formula & symmetry & system & experiment & theory & magnetic moment [Bohr magnetons per atom] \\
\hline
cubic strontium cobaltate & - & -0.8% (001) biaxial strain & unstrained SrCoO3 (cubic perovskite, Pm-3m): saturation moment per atom 0.5 μB & DFT (PBE) & 0.52 \\
MnFeNi$_6$ & P4/mmm, tetragonal & - & - & DFT-LDA & 1.15 \\
calcite-type iron(II) carbonate & - & +2% (11$\bar{2}$0) biaxial strain & - & r2SCAN meta-GGA & 0.80 \\
TiVO$_4$ & Cmmm, orthorhombic & biaxially strained by -2.4% in the (100) plane, cell otherwise fixed & - & DFT (PBE) & 0.17 \\